Simulation summary

- ScGaAl2N4 (P-42m, No. 111), biaxially strained by -1.6% in the (001) plane: GGA-PBEsol (remark: without LO-TO splitting) ω_max(Γ) 710 1/cm
- corundum-type indium(III) oxide, [1-100]–[0001] shear strain: +3%: GGA-PBEsol (remark: without LO-TO splitting) ω_max(Γ) 592 1/cm [expt.: In2O3 (R-3c): highest zone-centre phonon = 590 cm⁻¹ (the highest Raman-active mode, of Eg symmetry, at room temperature, by Raman scattering, on a powder)]
- SrTiI2 (P-3m1, No. 164): SevenNet-l3i5 (machine-learned potential) (remark: without LO-TO splitting) ω_max(Γ) 122 1/cm
- Sr4As2O (I4/mmm): GGA-PBE (remark: without LO-TO splitting) ω_max(Γ) 337 1/cm
- Y3Ag2HgMg3 (Amm2, No. 38): PET-OMAD-S (machine-learned potential) (remark: without LO-TO splitting) ω_max(Γ) 268 1/cm
- rock-salt NaCl (Fm-3m), -1.5% uniaxial strain along [111]: GGA-PBEsol (remark: without LO-TO splitting) ω_max(Γ) 174 1/cm [expt.: NaCl (Fm-3m): highest zone-centre phonon = 164 cm⁻¹ (film, far-infrared transmission)]
- hcp Ru (P63/mmc), +1% biaxial strain in the (0001) plane: GGA-PBEsol (remark: without LO-TO splitting) ω_max(Γ) 269 1/cm
- Al2Cu (I4/mmm, No. 139), at a pressure of 3 GPa: GGA-PBEsol (remark: without LO-TO splitting) ω_max(Γ) 293 1/cm
- NbTaC2 (P4/mmm, No. 123): GGA-PBEsol (remark: without LO-TO splitting) ω_max(Γ) 612 1/cm
- SnGe3Se2Te2 (Pm, No. 6): r2SCAN+rVV10 (remark: without LO-TO splitting) ω_max(Γ) 210 1/cm
- SnSi5C6 (P31m, No. 157): PET-OMat-S (machine-learned potential) (remark: without LO-TO splitting) ω_max(Γ) 847 1/cm
- layered LiCoO2 (R-3m), +1% biaxial strain in the (0001) plane: GGA-PBE (remark: without LO-TO splitting) ω_max(Γ) 561 1/cm [expt.: unstrained LiCoO2 (R-3m): highest zone-centre phonon = 594 cm⁻¹ (powder, Raman mapping)]